{"formula": "PdCrO₂", "sg": "C2/m", "case": "+1.5% strain applied along the [010] axis", "xc": "PBE", "remark": "doubtful: the average over energy may be far from the value at the Fermi level itself, and can even change the other way", "density of electronic states g(E) within roughly 0.4 eV on either side of the Fermi level [states/eV per atom]": 0.314}
{"formula": "In2Al2P3As", "sg": "Pm", "xc": "HSE06", "calculated E_gap [eV]": 1.72}
{"formula": "CoAl", "sg": "R-3m", "case": "ferromagnetic (11-20) sheets with alternating magnetization", "xc": "PBE", "density of electronic states g(E) within roughly 0.4 eV on either side of the Fermi level [states/eV per atom]": 1.060, "largest local spin magnetic moment μ_spin [μ_B]": 0.001}
{"formula": "L12 PtNi₃", "sg": "Pm-3m", "xc": "PBEsol", "density of electronic states g(E) within roughly 0.2 eV on either side of the Fermi level [states/eV per atom]": 1.628, "spin polarization around the Fermi energy [%]": -64.36, "largest local spin magnetic moment μ_spin [μ_B]": 0.679}
{"formula": "Ga₂NAs", "sg": "R3m", "xc": "PBEsol+D3(BJ)", "remark": "doubtful: it includes the strain energy of another functional's geometry", "ΔE relative to Pmn21 [meV atom⁻¹]": 154.2}
{"formula": "AsGaY₂N₄", "sg": "Pm", "xc": "PBEsol", "calculated E_gap [eV]": 0.64}
{"formula": "BeSe", "sg": "P4₂/mnm", "xc": "r²SCAN", "mean atomic volume [Å³/atom]": 18.1}
{"formula": "ZrGeO₄", "sg": "Cmmm", "case": "at the lattice parameters of TiGeO₄", "lab value": "unstrained ZrGeO4 (I41/a): highest zone-centre phonon 802 cm⁻¹ (powder, Raman spectroscopy)", "xc": "PBE", "remark": "without LO-TO splitting", "highest-frequency Γ mode without LO–TO splitting [1/cm]": 891}
{"formula": "Mo₃VS₇Se", "sg": "P3m1", "case": "-1.5% biaxial strain parallel to (0001), zero out-of-plane strain", "xc": "LDA", "magnetic moment per atom [μ_B/atom]": 0.00}
{"formula": "GdGa₂AlO₆", "sg": "R3", "case": "-1.5% strain applied along the [0001] axis", "xc": "PBEsol", "mean atomic volume [Å³/atom]": 10.3}
{"formula": "BiSbSeTe₂", "case": "2D sheet, uniaxially strained by +3% along a shortest lattice vector, transverse dimensions unchanged", "xc": "PBEsol", "ionisation energy [eV]": 5.25}
{"formula": "HgZnBiCl", "sg": "P3m1", "xc": "PBE", "formation energy [eV/atom]": -0.21}